Simulation summary

1. Li3Al2GaS6 (Cm): HSE calculated band-gap energy 2.78 eV
2. LiFeSn2O6 (R3): HSE calculated band-gap energy 3.52 eV
3. Cu2GeSeTe2 (Imm2), (100) surface, 8.5 Å film: vdW-DF-C09 calculated band-gap energy 0.00 eV
4. InAuNiSn (C2/m), (010) surface plane, 6.2-Å-thick slab: vdW-DF-cx calculated band-gap energy 0.00 eV
5. MnRu2As (Fm-3m), (110) surface plane, 6.3-Å-thick slab: PBEsol+DMFT calculated band-gap energy 0.00 eV
6. CdHg3Se3S (R3m): HSE calculated band-gap energy 0.37 eV
7. WNiAl (Cmmm), (100) surface plane, 8.1-Å-thick slab: r2SCAN+rVV10 calculated band-gap energy 0.00 eV
8. GeSi2 (Pmna), (001) surface, 8.3 Å film, hydrogen-capped: sX-LDA calculated band-gap energy 1.53 eV
9. Mn2IrN (P-6m2), (11-20) surface plane, 9.2-Å-thick slab: HSE calculated band-gap energy 0.00 eV
10. LaCO (C2/m), (010) surface, 7.9 Å film: r²SCAN calculated band-gap energy 3.18 eV
11. PbFCl-type gadolinium oxychloride: HSE calculated band-gap energy 5.99 eV
12. ordered In2P0.5As0.5Bi (Amm2): SCAN0 (remark: doubtful: the run may have ended in a false, metastable or unconverged electronic or spin state) calculated band-gap energy 0.60 eV
13. HfVO4 (Pmc21): HSE calculated band-gap energy 2.29 eV
14. ZrO2 (C2/m), (010) surface, 7.4 Å film: HISS+SOC calculated band-gap energy 5.91 eV; vs experimental value: bulk ZrO2 (P21/c): band gap 5.5 eV
15. ordered Mg0.5Cd0.5S0.5Se0.5 (Cm), (010) surface plane, 10.4-Å-thick slab: vdW-DF-cx calculated band-gap energy 2.11 eV
16. BaMg (P4/mmm), (110) surface plane, 12.2-Å-thick slab: GGA-PBEsol calculated band-gap energy 0.00 eV
17. Ir3Co, slab model of the (100) surface, thickness ≈ 8 Å, Ni substituted for the outermost Co: HSE calculated band-gap energy 0.00 eV
18. ordered CaPdSn1.5Ge0.5 (Cm): r²SCAN calculated band-gap energy 0.00 eV
19. In4Ga2Te3Se3 (Cm), sheet, 1 layer: HISS calculated band-gap energy 2.15 eV
20. Ti2Pd2GaBi (I-42d), (110) surface plane, 4.3-Å-thick slab: HSE03 (remark: doubtful: the gap is so narrow that the bands may be crossed or inverted) calculated band-gap energy 0.11 eV
21. Au8Sn (I4/mmm), (001) surface plane, 4.1-Å-thick slab: HSE12 calculated band-gap energy 0.00 eV
22. HgAs2 (P-3m1), (11-20) surface, 7.4 Å film: vdW-DF3-opt2 calculated band-gap energy 0.69 eV
23. Y2PdAuAl4 (Amm2), (010) surface, 8.7 Å film: HSE calculated band-gap energy 0.00 eV
24. VPd5 (Cmmm), (010) surface plane, 11.4-Å-thick slab: HISS calculated band-gap energy 0.00 eV